Simulation summary

crystal	space group	system	measured	functional	remark	result
wurtzite cadmium telluride	-	pressure: 4.5 GPa	CdTe (wurtzite, P63mc): band gap 1.53 eV (nanostructure, micro-photoluminescence)	HSE06@PBE	-	calculated smallest direct gap 1.692 eV
cubic Laves phase LuAl₂	-	-	-	PET-OMAD-S (machine-learned potential)	-	volume 18.8 Å³ per atom
AlBNAs	R3m	-	-	PBEsol on HSE06 bands + spin-orbit coupling	doubtful	hole mobility at 300 K (mean over directions) 283.2 cm²/(V s); hole mobility at 300 K (in the basal plane) 409.3 cm²/(V s); hole mobility at 300 K (along c) 31.04 cm²/(V s); hole mobility at 300 K (along the stress) 31.04 cm²/(V s); hole mobility at 300 K (across the stress, on average) 409.3 cm²/(V s)
Al₂GaN₃	I4/mmm	-	Al2GaN3 (alloy, P63mc): band gap 4.87 eV (film, optical transmittance and reflectance)	DFT (PBE)	-	calculated band gap 2.42 eV
SrMg2Sb2	P-3m1	-	-	PET-OMAD-S (machine-learned potential)	-	bulk modulus 38 GPa
B2 PdCa	-	-	-	PET-OMAD-S (machine-learned potential)	-	volume 20.8 Å³ per atom
TiRhAl₂	P3m1	-	-	DFT (r2SCAN)	-	density of states within about 0.2 eV of the Fermi level 0.919 states/eV per atom; mean Fermi velocity 2.166 10⁵ m/s; shear modulus (Hill average) 61.39 GPa; Young's modulus (Hill average) 158.7 GPa; elastic constant C11 185.1 GPa; elastic constant C12 66.97 GPa
rhombohedral double perovskite Ba₂LaIrO₆	-	-	-	DFT (PBEsol)	-	density of states within about 0.2 eV of the Fermi level 0.383 states/eV per atom; spin polarisation near the Fermi level -77.59 %